First-principles data

compound  space group  case  theory  remark  result  expt.
orthorhombic NbWMo  Fmm2  (010) facet, slab thickness = 6.8 Å  MACE-MPA-0 (machine-learned potential)  -  surface energy γ 2.76 J/m²  -
Zn3CdO4  P-43m  -  MACE-MPA-0+D3(BJ) (machine-learned potential)  -  G_H 30.90 GPa; E_VRH 85.53 GPa; highest zone-center phonon frequency of the computed cell 501.7 1/cm; excess enthalpy over a mechanical mixture of F-43m ZnO and F-43m CdO 16.69 meV per atom  -
orthorhombic SnSi2Ge3  Imm2  (010) facet, 12.1-Å-thick slab passivated with hydrogen  HSE06@PBE  -  EA 3.31 eV  -
PdNiSi2  Pmn21  (100) surface, 5.1 Å film  PBEsol  -  mean density of states in a window of roughly ±0.2 eV centred on E_F 0.384 states/eV per atom  -
orthorhombic ordered Ta0.5Nb0.5N  Cmc2_1  substitutional Mo on the Ta site (Mo(Ta)), on 1 of 8 sublattice sites  PBEsol  -  substitution energy 1.36 eV  -
orthorhombic Sc2GaN3  Immm  -  PBEsol  -  G_H 128.4 GPa; E_VRH 320.7 GPa; Hill-averaged Poisson ratio 0.249; polycrystalline longitudinal sound velocity 8.554 km/s; v_t (polycrystal) 4.946 km/s; Debye temperature Θ_D from the average sound velocity 743.3 K  -
ferroelectric LiTaO3  R3c  -  PBEsol  -  mean atomic volume 10.5 A^3/atom  volume 10.56 Å³/atom (diffraction)
trigonal HfSSe  P3m1  free-standing 2D crystal, 5-layer slab  PBE  -  EA 5.10 eV  -
Cs2NbSbO6  Fm-3m  -  PBEsol  -  theoretical band-gap energy 1.31 eV  -
cubic MgLiBi  F-43m  (110) facet, slab thickness = 9.2 Å  PBE+D3(BJ)  doubtful: the cells may differ in a second way, such as a distortion that only some of them made, so their differences needn't come from the stated change  ionization potential 4.03 eV  -
tetragonal Sr2MgIn3Ag2  I4mm  -  PBEsol  -  theoretical band-gap energy 0.00 eV  -
Cd  Fm-3m  (001) surface, 13.5 Å film  SCAN  -  electron work function 4.35 eV  Cd (A3, P63/mmc): work function 4.1 eV